{"formula": "C1 O4 Pu1", "sg": "P6_3/mmc", "xc": "r²SCAN+U", "volume per atom [Å³/atom]": 14.9}
{"formula": "ordered Cd0.5Zn0.5O", "sg": "I-42d", "xc": "r2SCAN meta-GGA", "volume per atom [Å³/atom]": 13.8}
{"formula": "Ba4CaAl5Sn", "sg": "P-6m2", "xc": "r2SCAN meta-GGA", "volume per atom [Å³/atom]": 30.8}
{"formula": "As1 Ge1 Mo1", "sg": "C2/m", "xc": "r2SCAN meta-GGA", "volume per atom [Å³/atom]": 16.9}
{"formula": "C10H13NO2S", "sg": "P-1", "xc": "r²SCAN+rVV10", "volume per atom [Å³/atom]": 9.3}
{"formula": "Ga1 Ir1 Mn1 Ta1", "sg": "F-43m", "xc": "r2SCAN meta-GGA", "volume per atom [Å³/atom]": 14.1}
{"formula": "B2 Ni3 V2", "sg": "Cmmm", "xc": "r2SCAN meta-GGA", "volume per atom [Å³/atom]": 9.6}
{"formula": "C18H16N2O6", "sg": "P-1", "xc": "r²SCAN+rVV10", "volume per atom [Å³/atom]": 9.2, "lab value": "volume = 9.69 Å³/atom (100 K, diffraction)"}
{"formula": "Ca3Au7Sn3", "sg": "P63/m", "xc": "r2SCAN meta-GGA", "volume per atom [Å³/atom]": 21.8}
{"formula": "ordered YCu2Ge0.5Si1.5", "sg": "P-4m2", "xc": "r2SCAN meta-GGA", "volume per atom [Å³/atom]": 15.9}
{"formula": "Ba2 Bi1 Br1", "sg": "R-3m", "xc": "r²SCAN+rVV10", "volume per atom [Å³/atom]": 42.3}
{"formula": "Ca6 Cu1 Sb2", "sg": "P-62m", "xc": "r²SCAN+rVV10", "volume per atom [Å³/atom]": 30.0}